ZrVTeS7 (P1) | DFT-PBE | average volume per atom 20.3 A^3/atom
Ga2PSb (R3m) | PET-OMAD-S (machine-learned potential) | average volume per atom 24.1 A^3/atom
TaNb2Ru9 (P-3m1) | MACE-MPA-0 (machine-learned potential) | average volume per atom 15.1 A^3/atom
B2 ScAg (Pm-3m) | MACE-MPA-0 (machine-learned potential) | average volume per atom 20.4 A^3/atom; vs observed: volume 19.86 Å³/atom (diffraction)
HfSnSe4 (P2/m) | optB88-vdW | average volume per atom 26.7 A^3/atom
Bi4Se3 (C2/m) | PET-OMAD-S+D3(BJ) (machine-learned potential) (remark: doubtful) | average volume per atom 28.0 A^3/atom; vs observed: Bi4Se3 (R-3m): volume 30.08 Å³/atom (diffraction)
InGa2Al3N6 (P1) | DFT (LDA) | average volume per atom 11.3 A^3/atom
HgZnTe2 (P-4m2) | PET-OMat-S (machine-learned potential) | average volume per atom 33.1 A^3/atom
Ag2P2TeS5 (Cm) | DFT-PBE | average volume per atom 26.1 A^3/atom
ZrWO5 (Pm) | DFT-r2SCAN | average volume per atom 13.6 A^3/atom
Ca4SnPbO8 (P2/m) | DFT-PBE | average volume per atom 13.8 A^3/atom
high-temperature tetragonal NbPO5 | PW91 | average volume per atom 12.4 A^3/atom; vs observed: NbPO5 (P4/n): volume 11.97 Å³/atom (298 K, diffraction)